r²SCAN predicts that cubic RuIn₁₅Sb₁₆ (I4̄3m) has a unit cell dimension a of 13.03 angstrom.
r²SCAN gives Ag incorporated on the Cu sublattice (Ag_{Cu}) (site 1 of 3) in orthorhombic Cu₅Au₃ (Cmmm) (1 of 20 replaced) a unit cell dimension a of 7.385 angstrom, a b of 7.791 angstrom, a lattice constant c of 3.895 angstrom, an average distance from the impurity site to the 12 nearest atoms of 2.755 angstrom and an atomic volume change ΔΩ/Ω0 of 1.269 %.
PBEsol gives Cl incorporated on the S sublattice (Cl_{S}) in a sheet of GdSI (1 of 12 replaced) a unit cell dimension a of 4.205 angstrom, a b of 5.336 angstrom, a distance between the outermost atomic planes of 6.760 angstrom, an average distance from the impurity site to the 4 nearest atoms of 2.852 angstrom and a per-atom area change ΔA/A0 of 0.614 %.
HSE06 gives hexagonal AlCsF₄ a unit cell dimension a of 9.578 angstrom and a lattice constant c of 3.728 angstrom. Experimentally, it has a = 9.5, c = 3.713 Å (diffraction).
rVV10 gives rhombohedral As₈Se₃ (R3̄m) a unit cell dimension a of 3.855 angstrom and a lattice constant c of 61.31 angstrom.
r²SCAN gives orthorhombic Au₂Mg₅Ba (Immm) a unit cell dimension a of 4.391 angstrom, a b of 8.234 angstrom, a lattice constant c of 10.90 angstrom, a density of 5.500 g/cm3, a mean NN distance of 2.836 angstrom and a minimum nearest-neighbour distance of 2.689 angstrom.
r²SCAN predicts that trigonal NbWHfC₃ (P3m1) has a unit cell dimension a of 3.177 angstrom and a lattice constant c of 7.740 angstrom.
r²SCAN predicts that tetragonal InAg₄Sc₅ (P4/mmm) has a unit cell dimension a of 3.431 angstrom and a lattice constant c of 17.37 angstrom.
r²SCAN gives Ni incorporated on the Ag sublattice (Ni_{Ag}) (next to 7 Ag, 2 Au and 2 Ga) in trigonal GaAg₇Au₃ (P3) (1 of 21 replaced) a unit cell dimension a of 5.722 angstrom, a lattice constant c of 6.955 angstrom, an average distance from the impurity site to the 11 nearest atoms of 2.764 angstrom and an atomic volume change ΔΩ/Ω0 of -1.306 %.
r²SCAN gives tetragonal Pd₅PtAs (P4/mmm) a unit cell dimension a of 3.950 angstrom and a lattice constant c of 7.017 angstrom.
r²SCAN gives Cu2CdSiSe2Te2 (C2) a unit cell dimension a of 8.383 angstrom, a b of 11.35 angstrom and a lattice constant c of 5.951 angstrom.
r²SCAN gives Ir incorporated on the Nb sublattice (Ir_{Nb}) (site 1 of 3) in orthorhombic Nb₅Si₃ (Fmmm) (1 of 20 replaced) a unit cell dimension a of 9.224 angstrom, a b of 9.230 angstrom, a lattice constant c of 11.98 angstrom, an average distance from the impurity site to the 4 nearest atoms of 2.477 angstrom and an atomic volume change ΔΩ/Ω0 of -1.020 %.
r²SCAN predicts that L12 Rh₃Nb has a unit cell dimension a of 3.866 angstrom. In experiments on it, a = 3.865 Å (diffraction).
r²SCAN predicts that monoclinic ZnIrMg (C2/m) has a unit cell dimension a of 8.855 angstrom, a b of 4.907 angstrom and a lattice constant c of 5.528 angstrom.
r²SCAN gives a substitutional Cd impurity (Cd_{Co}) in fcc Co (1 of 27 replaced) a unit cell dimension a of 3.546 angstrom, an average distance from the impurity site to the 12 nearest atoms of 2.582 angstrom and an atomic volume change ΔΩ/Ω0 of 2.716 %.
r²SCAN predicts that rhombohedral Zr₂Sc₃N₄ (R3̄m) has a unit cell dimension a of 3.219 angstrom, a lattice constant c of 39.64 angstrom, a density of 5.229 g/cm3, a mean NN distance of 2.243 angstrom and a minimum nearest-neighbour distance of 2.207 angstrom.
r²SCAN predicts that Zn incorporated on the Ge sublattice (Zn_{Ge}) in monoclinic Mo₂W₃Ge₂Si₈ (C2/m) (1 of 6 replaced) has a unit cell dimension a of 7.912 angstrom, a b of 4.561 angstrom, a lattice constant c of 12.06 angstrom, an average distance from the impurity site to the 10 nearest atoms of 2.638 angstrom and an atomic volume change ΔΩ/Ω0 of -0.080 %.
r²SCAN predicts that Ti incorporated on the Ta sublattice (Ti_{Ta}) in tetragonal AlTa₄Ge (P4/mcc) (1 of 16 replaced) has a unit cell dimension a of 6.273 angstrom, a lattice constant c of 5.143 angstrom, an average distance from the impurity site to the 15 nearest atoms of 3.063 angstrom and an atomic volume change ΔΩ/Ω0 of -0.185 %.
r²SCAN gives monoclinic Nb₂AlTiC₄ (C2/m) a unit cell dimension a of 10.25 angstrom, a b of 3.108 angstrom, a lattice constant c of 5.397 angstrom, a density of 6.053 g/cm3, a mean NN distance of 2.181 angstrom and a β (conventional cell) of 99.81 °.
r²SCAN gives tetragonal Au₄MgBa₂Si₃ (P4̄m2) a unit cell dimension a of 4.565 angstrom and a lattice constant c of 10.51 angstrom.
PBEsol predicts that Bi incorporated on the Pb sublattice (Bi_{Pb}) (site 2 of 2) in monoclinic CdPb₄Te₅ (C2/m) (1 of 12 replaced) (remark: doubtful: the k-mesh, or the interpolation on it, may be too coarse) has a unit cell dimension a of 7.684 angstrom, a b of 4.516 angstrom and a lattice constant c of 18.67 angstrom.
r²SCAN predicts that Si incorporated on the Ga sublattice (Si_{Ga}) (site 2 of 3) in monoclinic Ga₃In₃PAs₅ (Cm) (1 of 9 replaced) has a unit cell dimension a of 15.35 angstrom, a b of 4.148 angstrom, a lattice constant c of 9.848 angstrom, an average distance from the impurity site to the 4 nearest atoms of 2.408 angstrom and an atomic volume change ΔΩ/Ω0 of 0.380 %.
r²SCAN predicts that Li incorporated on the Ag sublattice (Li_{Ag}) (site 6 of 6) in orthorhombic Sn₃CuAg₁₁Sb (Pmm2) (1 of 22 replaced) has a unit cell dimension a of 4.799 angstrom, a b of 11.89 angstrom, a lattice constant c of 5.195 angstrom, an average distance from the impurity site to the 12 nearest atoms of 2.977 angstrom and an atomic volume change ΔΩ/Ω0 of -0.416 %.
r2SCAN+D3(BJ) predicts that monoclinic Zr₃HfS₈ (P2/m) has a unit cell dimension a of 8.628 angstrom, a b of 3.661 angstrom, a lattice constant c of 8.628 angstrom, a density of 4.331 g/cm3, a mean NN distance of 2.552 angstrom and a β (conventional cell) of 94.58 °.
r2SCAN+D3(BJ) predicts that As incorporated on the Se sublattice (As_{Se}) (next to 3 Pt) in trigonal PtSn₄S₈Se₂ (P3m1) (1 of 6 replaced) has a unit cell dimension a of 3.686 angstrom, a lattice constant c of 28.65 angstrom, an average distance from the impurity site to the 3 nearest atoms of 2.443 angstrom and an atomic volume change ΔΩ/Ω0 of -1.108 %.
r²SCAN gives Mn incorporated on the Pd sublattice (Mn_{Pd}) (next to 1 Bi, 7 Pd and 3 Se) in monoclinic BiPd₄Se (C2/m) (1 of 16 replaced) a unit cell dimension a of 7.371 angstrom, a b of 16.19 angstrom, a lattice constant c of 4.650 angstrom, an average distance from the impurity site to the 11 nearest atoms of 2.853 angstrom and an atomic volume change ΔΩ/Ω0 of 0.518 %.
r²SCAN predicts that Sc incorporated on the Ti sublattice (Sc_{Ti}) (site 1 of 2) in tetragonal NbTaTi₂C₄ (P4mm) (1 of 8 replaced) has a unit cell dimension a of 3.129 angstrom, a lattice constant c of 8.843 angstrom, an average distance from the impurity site to the 6 nearest atoms of 2.251 angstrom and an atomic volume change ΔΩ/Ω0 of 1.043 %.
r²SCAN predicts that Si substituting for As in FrK2As (Fm-3m) (1 in 8) has a unit cell dimension a of 8.411 angstrom, an average distance from the impurity site to the 8 nearest atoms of 3.685 angstrom and an atomic volume change ΔΩ/Ω0 of 1.278 %.
r²SCAN predicts that half-Heusler FeTiTe has a unit cell dimension a of 5.844 angstrom.
r²SCAN gives monoclinic Sn₂Ag₂Ba₃ (C2/m) a unit cell dimension a of 12.57 angstrom, a b of 5.031 angstrom, a lattice constant c of 8.399 angstrom, a density of 5.747 g/cm3, a mean NN distance of 3.162 angstrom and a β (conventional cell) of 109.7 °.
HSE06 gives monoclinic Pb₇Se₄Te₃ (Cm) a unit cell dimension a of 7.737 angstrom, a b of 4.467 angstrom and a lattice constant c of 25.66 angstrom.
HSE06 predicts that S incorporated on the Cl sublattice (S_{Cl}) in trigonal RhKRb₂Cl₆ (P3̄m1) (1 of 18 replaced) has a unit cell dimension a of 7.219 angstrom, a lattice constant c of 7.647 angstrom, an average distance from the dopant site to its nearest neighbor of 2.230 angstrom and an atomic volume change ΔΩ/Ω0 of 0.638 %.